In experiments on SbF3 (Ama2), the volume is 16.76 Å³/atom (diffraction). Calculations on SbF3 (space group P63/mmc) with HSE yield a mean atomic volume of 12.2 Å^3/atom. In the lab, ZrRuSi (P-62m) shows a volume of 15.78 Å³/atom (diffraction). Calculations on ZrRuSi (space group Pnma, #62) with BEEF-vdW yield a mean atomic volume of 16.3 Å^3/atom. Calculations on Co2BiSbO6 (space group R-3, #148) with GGA-PBEsol yield a mean atomic volume of 13.0 Å^3/atom. Calculations on Co4GeSi (space group P4/mmm, #123) with GGA-PBEsol yield a mean atomic volume of 12.4 Å^3/atom. Calculations on HgZn2Te3 (space group Cm) (Cm order) with r²SCAN yield a mean atomic volume of 30.7 Å^3/atom. Calculations on Tl2Li2SeTe (space group P4mm, #99) with vdW-DF3-opt1 yield a mean atomic volume of 25.4 Å^3/atom. Calculations on BaAgAl2 (space group R-3m, #166) with HISS yield a mean atomic volume of 27.3 Å^3/atom. Calculations on ZrTiFe2Ir2Ga2 (space group P-4m2, #115) with MACE-MPA-0 (machine-learned potential) yield a mean atomic volume of 14.5 Å^3/atom.